{"formula": "YZnGa", "sg": "P-6m2", "xc": "phonons alone in PBEsol, at 300 K", "electron mean free path at 300 K [nm]": 23.8}
{"formula": "Pd7Be", "sg": "R3, rhombohedral", "xc": "GGA-PBEsol", "theoretical density [g/cm^3]": 11.18, "density of states at the Fermi level [per eV per atom]": 1.45}
{"formula": "KAg2PS4", "sg": "I-42m, tetragonal", "xc": "DD-RSH-CAM with spin-orbit coupling", "computed band gap E_g [eV]": 2.86, "experiment": "optical gap 2.92 eV (at an unstated temperature, from a Tauc plot)"}
{"formula": "Bi2NiTiO6", "sg": "R3, rhombohedral", "xc": "r2SCAN+U", "net magnetization [μ_B/atom]": 0.00}
{"formula": "HP-RbB3O5", "xc": "DD-r2SCANH with spin-orbit coupling", "computed band gap E_g [eV]": 9.99}
{"formula": "Li2Sm2CuAs3", "sg": "P6_3mc, hexagonal", "xc": "r²SCAN", "remark": "4f moments left out", "net magnetization [μ_B/atom]": 0.00}
{"formula": "full-Heusler TmNi2Sn", "xc": "r²SCAN", "heat of formation [eV/atom]": -0.51}
{"formula": "double perovskite La2FeCrO6", "sg": "R-3, rhombohedral", "xc": "r2SCAN+U", "net magnetization [μ_B/atom]": 0.20}
{"formula": "TlMo3Se3", "sg": "P6_3/m, hexagonal", "xc": "r2SCAN+rVV10", "theoretical density [g/cm^3]": 7.73, "cohesive energy of the solid [eV/atom]": 4.64}
{"formula": "InGa2Se3", "sg": "P1, triclinic", "xc": "r2SCAN+rVV10", "heat of formation [eV/atom]": -0.66}
{"formula": "KAuI2", "sg": "I-42m, tetragonal", "xc": "r2SCAN+rVV10", "atomic volume [Å³/atom]": 37.8}
{"formula": "Ba2Cu2HgO4", "sg": "C2/m, monoclinic", "xc": "r²SCAN", "theoretical density [g/cm^3]": 6.51, "formation energy with respect to competing phases [meV/atom]": 107, "cohesive energy of the solid [eV/atom]": 4.18}
{"formula": "Li4MnZr2Br12", "sg": "Cmmm, orthorhombic", "xc": "a learned potential, Reuss's bound at 300 K, on a structure that the potential relaxed and DFT didn't", "Reuss-averaged bulk modulus B_R at 300 K (ML potential) [GPa]": 19.5}
{"formula": "Cu2GeTe3", "sg": "Imm2, orthorhombic", "xc": "r2SCAN+rVV10", "heat of formation [eV/atom]": -0.10, "experiment": "Cu2GeTe3 (phase not stated): formation enthalpy -92 kJ/mol, or -0.159 eV/atom (298 K, EMF)"}
{"formula": "CsClF4", "sg": "C2/m, monoclinic", "xc": "HSE", "remark": "without LO-TO splitting", "highest Γ-point phonon frequency [cm⁻¹]": 536}
{"formula": "ScTiTc2", "sg": "Fm-3m", "xc": "linear response in r2SCAN", "electron-phonon coupling constant λ (r2SCAN)": 0.72}